1. Ba4HfCr3O12 [Cmmm, no. 65]: r²SCAN maximum spin magnetic moment on a single atom 2.190 μB
2. GeSi6C7 [R3m, no. 160]: GFN1-xTB (tight binding) mean atomic volume 12.4 Å^3/atom
3. wurtzite InAs, under biaxial strain of +2.4% in the (11-20) plane: SevenNet-l3i5 (machine-learned potential) (remark: without LO-TO splitting) highest-frequency Γ mode without LO–TO splitting 200 cm⁻¹; vs experiment: InAs (P63mc): highest zone-centre phonon 217.2 cm⁻¹ (nanostructure, 78 K, Raman scattering)
4. MnCoF4 [Cmmm], +1.6% uniaxial strain along [100], other dimensions held: GGA-PBEsol mean NN distance 2.043 angstrom, minimum first-shell distance around F 2.025 angstrom, maximum first-shell F–neighbour separation r_max 2.119 angstrom
5. VWO5 [Pmn21, no. 31]: GGA-PBEsol mean atomic volume 12.6 Å^3/atom
6. ordered Ni3Ge0.5Si0.5 [P4/mmm, no. 123], under biaxial strain of -2% in the (001) plane: GGA-PBEsol ε⊥ (normal to the (001) plane) 2.085 %
7. NbMoAl10 [R-3]: GGA-PBE (remark: doubtful: it includes the strain energy of another functional's geometry) formation energy from the elements -0.24 eV atom⁻¹
8. α-CsPbBr3, +3% [110]/[001] shear strain: PBEsol+D3(BJ) (remark: doubtful: the result may have an error that comes from the set-up or the analysis) electron effective mass m* 0.22 m0
9. CoWP [Pnma, no. 62], +1% axial strain in the [010] direction: AM05 density of electronic states g(E) within roughly 0.4 eV on either side of the Fermi level 0.601 states/eV per atom
10. ordered InGa0.5Al0.5O3 [R3, no. 146], +1.6% (0001) biaxial strain, out-of-plane dimension fixed: PBE0@PBE calculated band gap 3.81 eV
11. Cu2CdSnO4 [C2/m, no. 12], +2% (001) biaxial strain, out-of-plane dimension fixed: PBEsol+U strain-induced change in total energy 10.43 meV per atom, mean in-plane stress σ∥ (positive = tensile) 6.032 GPa
12. NaBeAs [P63/mmc, no. 194]: revPBE formation energy from the elements -0.40 eV atom⁻¹